DFT results

At the GGA-PBEsol level, ZrNi2Si2 (I4/mmm) shows a volume of 13.4 Å³/atom. In experiments on it, the volume is 13.61 Å³/atom (diffraction).
At the SevenNet-0 (machine-learned potential) level, CaIn2PbBr6 (R3) (-1.5% uniaxial deformation along [0001]) shows a volume of 37.4 Å³/atom.
According to GGA-PBEsol, ordered HgSe0.25Te0.75 (I-42m) has a volume of 33.0 Å³/atom.
According to HSE06+D3(BJ), Bi7SbSe12 (Pm) has a volume of 26.4 Å³/atom.
According to r²SCAN, Pb2Cd2S3Te (Cm) (-0.8% uniaxial strain along [010]) has a volume of 26.1 Å³/atom.
At the GGA-PBEsol level, SbAlPAs (P-4m2) shows a volume of 25.8 Å³/atom.
According to r²SCAN, Zr3VO (Pm-3m) has a volume of 17.4 Å³/atom.
According to GGA-PBEsol, RhPdZn2 (P4/mmm) has a volume of 13.4 Å³/atom.
At the GGA-PBEsol level, Si2Ge3C (Cm) shows a volume of 17.3 Å³/atom.
At the r2SCAN+D3(BJ) level, ordered SnSSe0.5Te0.5 (P3m1) (-0.5% uniaxial deformation along [1-100]) shows a volume of 25.9 Å³/atom.
At the r²SCAN level, SrPbLaTaO6 (Cm) shows a volume of 15.4 Å³/atom.
At the GGA-PBEsol level, L12 Ni3Co shows a volume of 10.4 Å³/atom.
At the r²SCAN level, Bi2O3 (R-3c) shows a volume of 16.2 Å³/atom. In the lab, Bi2O3 (P-421c) shows a volume of 16.88 Å³/atom (diffraction).
At the HISS level, CV2 (P-3m1) (+1.2% uniaxial strain along [11-20]) shows a volume of 10.3 Å³/atom. Experimentally, unstrained CV2 (Pbcn) has a volume of 10.99 Å³/atom (diffraction).
At the HSE level, Sc3Pb (P63/mmc) shows a volume of 23.6 Å³/atom.
According to GGA-PBEsol, InGa5AlSb7 (R3m) has a volume of 29.5 Å³/atom.